Calculated properties

* ZrTiSe3S3 (Pm): DFT (LDA) formation energy -1.13 eV/atom
* MgGe2O5 (Cmcm): DFT-HSE06 volume 10.5 Å³/atom
* Pb4Br4I3Cl (Cm): DFT-HSE06 calculated band gap 3.17 eV
* MgCd4O5 (I-4): PBEsol+D3(BJ) (remark: doubtful: it includes the strain energy of another functional's geometry) formation energy -1.34 eV/atom
* Na2CuGaF6 (C2/m): DFT-PBEsol calculated smallest direct gap 2.522 eV
* NbRh (P4/mmm), under biaxial strain of +1.6% in the (100) plane, other dimensions fixed: DFT-r2SCAN lowest optical phonon at the zone centre (negative if imaginary) 140.1 cm⁻¹
* L12 CrNi3, -1% [001] uniaxial strain: DFT-r2SCAN lowest optical phonon at the zone centre (negative if imaginary) 217.0 cm⁻¹
* SnGeO4 (I-4m2): DFT (LDA) calculated band gap 1.05 eV
* ScGaAlN3 (I4mm), at 10 GPa: MN12-L calculated band gap 1.52 eV
* YLaSi2 (Amm2), on the lattice of CaLaSi2: DFT-PBEsol electron-phonon coupling constant λ 0.337, electrons' mean free path at 300 K 4.774 nm
* MgHgZn2S4 (R3m): r2SCAN+D4 volume 21.6 Å³/atom
* HfNb2N (P4/nmm), +2% (001) biaxial strain: OFR2 volume 15.1 Å³/atom
* Na2VI3F (Immm): DFT-HSE06 density 4.069 g/cm³, mean distance to the nearest neighbour 2.734 Å, lattice constant a 4.127 Å, lattice constant b 5.654 Å, lattice constant c 17.37 Å, mean distance from the Na site to its 7 nearest neighbours 3.410 Å
* Hf2TiSe3S3 (P1): rVV10 volume 23.3 Å³/atom
* Ca3Ta2O8 (R-3m): EV93 mean electron effective mass 0.50 m_e
* hafnium(IV) nitride (R-3m): DFT-r2SCAN volume 11.9 Å³/atom; vs measured: Hf3N4 (I-43d): volume 10.75 Å³/atom (diffraction)